EAM (force field) predicts that Fe5Co2PdNi2 in #123 (uniaxial [001] strain of +1.5%) (remark: doubtful: it relaxed to a cell whose proportions differ from the given one's by over 8%) has a cell volume per atom of 11.8 Å³/atom.
PET-OMat-S (machine-learned potential) predicts that FePt3Ni2 in #10 (-0.8% (001) biaxial strain) has a cell volume per atom of 13.1 Å³/atom.
PET-OMat-S (machine-learned potential) gives NaGaO2 in R-3m a cell volume per atom of 10.7 Å³/atom. Experimentally, NaGaO2 (Pna21) has a volume of 13.12 Å³/atom (diffraction).
PBE gives ZnSb2 in #205 a cell volume per atom of 25.5 Å³/atom.
PET-OMat-S (machine-learned potential) predicts that AgCu5Al2 in R-3m has a cell volume per atom of 13.2 Å³/atom.
PBE predicts that AgCuNiSn in Pmn21 has a cell volume per atom of 15.5 Å³/atom.
PBE predicts that Ti5C2N3 in #139 (-0.5% (110) biaxial strain) has a cell volume per atom of 9.7 Å³/atom.
PET-OMAD-S (machine-learned potential) predicts that PbMoCSn in #25 has a cell volume per atom of 21.6 Å³/atom.